Computed values

DFT-PBEsol run on cubic BaMoO₃, under uniaxial strain of -0.5% in the [001] direction finished: average volume per atom = 13 Å³/atom
r²SCAN+rVV10 run on ScCo₃Al₂ (P4/mmm, No. 123) finished: average volume per atom = 12 Å³/atom
DFT-PBEsol run on trirutile-type MgBi₂O₆, under uniaxial strain of +1% in the [001] direction finished: average volume per atom = 13 Å³/atom
DFT (r2SCAN) run on Mg₂CdZnO₄ (P4̄m2, No. 115), under uniaxial strain of +0.5% in the [001] direction finished: average volume per atom = 13 Å³/atom
hybrid DFT (HSE06) run on SnGe3Si6 (I-4m2), -3% uniaxial strain along [110] finished: average volume per atom = 22 Å³/atom
PET-OMat-S (machine-learned potential) run on iron disilicide (P4/mmm, No. 123), biaxial ε∥ = -2.4%, (001) plane finished: average volume per atom = 12 Å³/atom; vs experiment: unstrained FeSi2 (P4/mmm): volume 12.47 Å³/atom (diffraction)
HSE06+D3(BJ) run on tungsten thiotetrachloride (P1̄, No. 2), at p = 1.5 GPa finished: average volume per atom = 23 Å³/atom; vs experiment: WSCl4 (P-1) at ambient pressure: volume 26.27 Å³/atom (diffraction)
hybrid DFT (HSE06) run on L12 TiIr3 (Pm-3m), -1% biaxial strain in the (111) plane finished: average volume per atom = 14 Å³/atom; vs experiment: unstrained TiIr3 (Pm-3m): volume 14.21 Å³/atom (diffraction)
DFT-PBEsol run on CdZn₄S₄Se (Imm2, No. 44) finished: average volume per atom = 21 Å³/atom
DFT (r2SCAN) run on PtPdAgGa (P4mm, No. 99) finished: average volume per atom = 15 Å³/atom
r²SCAN+D3(BJ) run on monoclinic germanium arsenide (C2/m, No. 12) finished: average volume per atom = 23 Å³/atom
hybrid DFT (HSE06) run on ZrAl3-type Pd3In (I4/mmm), +1% uniaxial strain along [001] finished: average volume per atom = 16 Å³/atom
GAM run on YB (Cmcm, No. 63) finished: average volume per atom = 18 Å³/atom
hybrid DFT (HSE06) run on BaAg₂SiS₂Te₂ (C2, No. 5) finished: average volume per atom = 28 Å³/atom
r²SCAN+SOC run on orthorhombic lanthanum scandate (Pnma, No. 62), biaxial ε∥ = +0.8%, (001) plane finished: average volume per atom = 13 Å³/atom; vs experiment: unstrained LaScO3 (Pnma): volume 13.31 Å³/atom (diffraction)
DFT-PBEsol run on Ba₄H₄ICl₃ (I4mm, No. 107) finished: average volume per atom = 24 Å³/atom
PET-OMat-S+D3(BJ) (machine-learned potential) run on Ba₂HgO₃ (R3̄m, No. 166) finished: average volume per atom = 23 Å³/atom
DFT (LDA) run on AlW₃ (P4/mmm, No. 123) finished: average volume per atom = 15 Å³/atom
DFT-PBEsol run on Hg₆S₃SeTe₂ (C2/m, No. 12) finished: average volume per atom = 23 Å³/atom
SOGGA run on CaSnN₂ (I4̄2d, No. 122) finished: average volume per atom = 15 Å³/atom
r²SCAN+rVV10 run on Hf3PtS3Se5 (P3m1), -2% biaxial strain in the (0001) plane finished: average volume per atom = 23 Å³/atom
r²SCAN-L run on Nb3Rh (Pm-3n), -0.75% biaxial strain in the (001) plane finished: average volume per atom = 17 Å³/atom; vs experiment: unstrained Nb3Rh (Pm-3n): volume 16.73 Å³/atom (diffraction)
mBEEF run on TaVWRu (P4mm, No. 99) finished: average volume per atom = 15 Å³/atom
DFT (r2SCAN) run on Nb5Pt (Cmmm) finished: average volume per atom = 17 Å³/atom